Au2PbS3 (Cc), +1% uniaxial strain along [010] by DFT (PBE) -> cell volume per atom 35.1 A^3/atom
SbO2 (Fm-3m, cubic) by r2SCAN meta-GGA -> cell volume per atom 11.9 A^3/atom; vs measured: SbO2 (Pna21): volume = 12.81 Å³/atom (diffraction)
Zr3Ta2Si3 (P63/mcm) by RPBE -> E_form -0.77 eV/atom
HfZrCN (R3m, rhombohedral) by DFT (PBEsol) -> density ρ 10.19 g cm⁻³, mean NN distance 2.281 Å, unit cell dimension a 3.240 Å, length of lattice vector c 15.89 Å, avg. NN distance at the Zr site (6 neighbors) 2.308 Å
Hg2PbI6 (R3m, rhombohedral) by DFT-LDA -> cell volume per atom 34.9 A^3/atom
BiSi3 (Im-3m, cubic), +2% isotropic strain within the (001) plane by r2SCAN meta-GGA -> density ρ 5.633 g cm⁻³, mean NN distance 2.742 Å, min. Bi–1NN distance 2.742 Å, longest Bi–neighbour distance in the first coordination sphere 2.807 Å, out-of-plane strain ε⊥ for the (001) orientation -0.387 %
InBP2 (P3m1, trigonal) by revPBE -> cell volume per atom 18.7 A^3/atom
SnSi9 (I-4) by DFT (PBEsol) (remark: doubtful) -> CBM effective mass 0.26 m0
SiGe (Imm2) by SevenNet-0 (machine-learned potential) (remark: without LO-TO splitting) -> highest optical phonon frequency at Γ 387 cm^-1; vs measured: Si0.5Ge0.5 (diamond-type random alloy, Fd-3m): highest zone-centre phonon = 490 cm⁻¹ (film, 300 K, Raman scattering)
Sn4Cu3Pt (P2/m, monoclinic) by PW91 -> calculated bandgap 0.00 eV
Pb2Si4C3Ge3 (P3m1, trigonal) by PET-OMAD-S (machine-learned potential) -> elastic modulus C44 41.06 GPa, Poisson's ratio (Voigt–Reuss–Hill average) 0.272, polycrystalline longitudinal sound velocity 5.111 km s⁻¹, aggregate shear-wave velocity VS 2.858 km s⁻¹, θD from the mean sound velocity 360.2 K
KRbCd2F6 (Fm-3m) by PET-OMat-S (machine-learned potential) -> Hill shear modulus 21.88 GPa, E_VRH 57.95 GPa, elastic modulus C11 103.0 GPa, elastic modulus C12 30.96 GPa, elastic modulus C44 15.48 GPa, Poisson's ratio (Voigt–Reuss–Hill average) 0.324
NbTaLi2O6 (P4/m, tetragonal) by DFT (PBEsol) -> CBM effective mass 0.45 m0
SC16 GaAs, 2 GPa by revPBE (remark: doubtful; without LO-TO splitting) -> highest optical phonon frequency at Γ 243 cm^-1; vs measured: GaAs (F-43m) at ambient pressure: highest zone-centre phonon = 269 cm⁻¹ (far-infrared ellipsometry)
Bi2Zn3MgS (P4/mmm, tetragonal) by r2SCAN meta-GGA -> density ρ 6.190 g cm⁻³, mean NN distance 2.736 Å, unit cell dimension a 5.759 Å, length of lattice vector c 5.423 Å, avg. NN distance at the Bi site (6 neighbors) 2.823 Å
face-centered cubic Ni by r2SCAN meta-GGA -> magnetization M 0.72 μB per atom; vs measured: saturation moment per atom = 0.61 μB (fcc, 0 K)